First-principles data

ZrSn2PtSe8 (C2/m) / MACE-MPA-0 (machine-learned potential) / volume: 27.1 Å³/atom
In4P3As (Amm2) / GFN1-xTB (tight binding) / volume: 26.9 Å³/atom
Fe5Pt3Ni4 (Pm), -1.2% (001) biaxial strain / GGA-PBEsol / volume: 11.9 Å³/atom
baddeleyite (ZrO2) / rigid-ion Morse (force field) / volume: 11.8 Å³/atom; vs experiment: volume 11.72 Å³/atom (diffraction)
Fe2S3 (R-3c), [0001] axis strained uniaxially by -1.5% / GGA-PBEsol / volume: 13.0 Å³/atom
SiGe (P6_3mc) / PET-OMat-S (machine-learned potential) / volume: 22.0 Å³/atom
HfCo4Al8 (I4/mmm), +1.5% (110) biaxial strain / GGA-PBEsol / volume: 13.7 Å³/atom
Ga7AlP8 (P3m1) / GGA-PBE / volume: 21.0 Å³/atom
Ga2AlPAs2 (P3m1) / PET-MAD-S 1.6 (machine-learned potential) / volume: 22.0 Å³/atom
Cu2InAlO4 (P-3m1), -0.8% (0001) biaxial strain / GGA-PBEsol / volume: 11.6 Å³/atom
Ni2AlFe (P4/mmm) / PET-OMat-S (machine-learned potential) / volume: 11.7 Å³/atom
Mg2Ni2Sn (P4/mbm) / SevenNet-0 (machine-learned potential) / volume: 16.6 Å³/atom
α-quartz GeO2, -1.2% (0001) biaxial strain / DFT-LDA / volume: 12.7 Å³/atom; vs experiment: unstrained GeO2 (P3221): volume 13.53 Å³/atom (diffraction)
TiO2 (P3_221), -0.8% (0001) biaxial strain / PET-OMAD-S (machine-learned potential) / volume: 19.5 Å³/atom; vs experiment: unstrained TiO2 (P42/mnm): volume 10.39 Å³/atom (diffraction)
In3GaN4 (Cm), +1.2% (100) biaxial strain / GGA-PBEsol / volume: 14.6 Å³/atom
Ga3Al2P4As (Cm) / GFN1-xTB (tight binding) / volume: 22.2 Å³/atom
LaYCuO4 (Aem2), +1.2% (010) biaxial strain / GGA-PBE / volume: 13.5 Å³/atom
willemite-II Si3N4 (I-43d) / vdW-DF / volume: 10.0 Å³/atom; vs experiment: Si3N4 (P63/m): volume 10.42 Å³/atom (diffraction)
γ′-Fe4C, moments aligned ferromagnetically / GGA-PBE / volume: 10.8 Å³/atom
SrCeO3 (P3m1), +2.4% biaxial strain in the (0001) plane / CHGNet 0.3.0 (machine-learned potential) / volume: 16.1 Å³/atom
chalcopyrite ZnGeAs2 (I-42d) / GGA-PBEsol / volume: 22.4 Å³/atom; vs experiment: volume 22.40 Å³/atom (diffraction)
calcite-type ScBO3 (R-3c), -1% biaxial strain in the (11-20) plane / CHGNet 0.3.0 (machine-learned potential) / volume: 10.2 Å³/atom; vs experiment: unstrained ScBO3 (R-3c): volume 9.93 Å³/atom (diffraction)
Ge3SiO8 (P2/m) / SevenNet-l3i5 (machine-learned potential) / volume: 9.3 Å³/atom
SiSn (Pm-3m) / GFN1-xTB (tight binding) / volume: 17.2 Å³/atom